First-principles data

r2SCAN+U+rVV10 run on GaCo2BiO5 in P1 finished: highest magnetic moment on any atom = 2.61 μ_B, spontaneous magnetization = 0.08 T, energy by which FM order is favored over the best competing order = -38 meV per magnetic atom
r2SCAN+U run on Fe2OF4 in P2_1/c finished: highest magnetic moment on any atom = 4.01 μ_B, spontaneous magnetization = 0.00 T, energy by which FM order is favored over the best competing order = -156 meV per magnetic atom
DFT-r2SCAN run on RuTi2Si in Cm finished: highest magnetic moment on any atom = 0.22 μ_B, spontaneous magnetization = 0.01 T, abs((N_↑ − N_↓)/(N_↑ + N_↓)) at EF = 2 %
LAK run on RuSbO4 in I4_1md finished: highest magnetic moment on any atom = 0.61 μ_B, spontaneous magnetization = 0.00 T, energy by which FM order is favored over the best competing order = -13 meV per magnetic atom
DFT-r2SCAN run on Cu2PtTi in Pmm2 finished: highest magnetic moment on any atom = 0.39 μ_B, spontaneous magnetization = 0.00 T, abs((N_↑ − N_↓)/(N_↑ + N_↓)) at EF = 0.00 %, energy by which FM order is favored over the best competing order = -11 meV per magnetic atom
DFT-r2SCAN run on infinite-layer NiLaO2 finished: highest magnetic moment on any atom = 0.97 μ_B, spontaneous magnetization = 0.00 T, abs((N_↑ − N_↓)/(N_↑ + N_↓)) at EF = 0.00 %, energy by which FM order is favored over the best competing order = -76 meV per magnetic atom
r2SCAN+rVV10 run on Rh2MnS4 in Fd-3m finished: highest magnetic moment on any atom = 4.00 μ_B, spontaneous magnetization = 0.00 T, energy by which FM order is favored over the best competing order = -73.9 meV per magnetic atom
r2SCAN+rVV10 run on CoFeSe3 in Pca21 (remark: the magnetic order is undecided) finished: highest magnetic moment on any atom = 3.10 μ_B, spontaneous magnetization = 0.12 T
DFT-r2SCAN run on RhRu2O6 in Pnnm finished: highest magnetic moment on any atom = 0.54 μ_B, spontaneous magnetization = 0.00 T, abs((N_↑ − N_↓)/(N_↑ + N_↓)) at EF = 0.00 %, energy by which FM order is favored over the best competing order = -13 meV per magnetic atom
r2SCAN+U run on VInO3 in P-1 (remark: the magnetic order is undecided) finished: highest magnetic moment on any atom = 1.58 μ_B, spontaneous magnetization = 0.40 T, energy by which FM order is favored over the best competing order = 0.0 meV per magnetic atom
DFT-r2SCAN run on CoNi2B2 in Pnnm finished: highest magnetic moment on any atom = 0.60 μ_B, spontaneous magnetization = 0.00 T, abs((N_↑ − N_↓)/(N_↑ + N_↓)) at EF = 0.00 %, energy by which FM order is favored over the best competing order = -5.3 meV per magnetic atom
DFT-r2SCAN run on Nb2FeMnCa2Sr2O11F in Cc finished: highest magnetic moment on any atom = 3.91 μ_B, spontaneous magnetization = 0.00 T, energy by which FM order is favored over the best competing order = -74.6 meV per magnetic atom
r2SCAN+rVV10 run on Re(NH3)2O(OH)2·2H2O in P21/c finished: highest magnetic moment on any atom = 1.07 μ_B, spontaneous magnetization = 0.00 T
DFT-r2SCAN run on Sr7Tc9O27 in P-31m finished: highest magnetic moment on any atom = 1.26 μ_B, spontaneous magnetization = 0.00 T, abs((N_↑ − N_↓)/(N_↑ + N_↓)) at EF = 0.00 %
DFT-r2SCAN run on Mo8Ni3N12 in R-3 (remark: the magnetic order is undecided) finished: highest magnetic moment on any atom = 1.36 μ_B, spontaneous magnetization = 0.09 T, abs((N_↑ − N_↓)/(N_↑ + N_↓)) at EF = 48 %, energy by which FM order is favored over the best competing order = -92 meV per magnetic atom
r2SCAN+U run on TaMo2O6 in P-421m (remark: the magnetic order is undecided) finished: highest magnetic moment on any atom = 1.66 μ_B, spontaneous magnetization = 0.00 T, energy by which FM order is favored over the best competing order = -2 meV per magnetic atom
r2SCAN+rVV10 run on NiBi2SiS6 in P1 finished: highest magnetic moment on any atom = 1.42 μ_B, spontaneous magnetization = 0.00 T, energy by which FM order is favored over the best competing order = -27 meV per magnetic atom
DFT-r2SCAN run on GaCuTi6 in P-4m2 (remark: the magnetic order is undecided) finished: highest magnetic moment on any atom = 0.66 μ_B, spontaneous magnetization = 0.01 T, abs((N_↑ − N_↓)/(N_↑ + N_↓)) at EF = 4 %
r2SCAN+U run on alpha-Fe2O5P finished: highest magnetic moment on any atom = 3.89 μ_B, spontaneous magnetization = 0.00 T, energy by which FM order is favored over the best competing order = -81 meV per magnetic atom; vs lab value: ordered moment = 4.22 μB (for Fe, the larger of two iron sites, at 12.1 K)
r2SCAN+U run on CoCuB2O5 in P-1 finished: highest magnetic moment on any atom = 2.63 μ_B, energy by which FM order is favored over the best competing order = -5 meV per magnetic atom
r2SCAN+U run on MnNi2GeO6 in P-1 finished: highest magnetic moment on any atom = 2.56 μ_B, spontaneous magnetization = 0.12 T, energy by which FM order is favored over the best competing order = -43 meV per magnetic atom
DFT-r2SCAN run on Co3Sc2Si5 in C2/c (remark: the magnetic order is undecided) finished: highest magnetic moment on any atom = 0.49 μ_B, spontaneous magnetization = 0.00 T, abs((N_↑ − N_↓)/(N_↑ + N_↓)) at EF = 0.00 %, energy by which FM order is favored over the best competing order = -3 meV per magnetic atom
r2SCAN+U run on MnGeBO5 in Pnnm finished: highest magnetic moment on any atom = 3.22 μ_B, spontaneous magnetization = 0.00 T, energy by which FM order is favored over the best competing order = -68 meV per magnetic atom
r2SCAN+U run on Mo8O21 in C2 finished: highest magnetic moment on any atom = 0.90 μ_B, energy by which FM order is favored over the best competing order = -6.1 meV per magnetic atom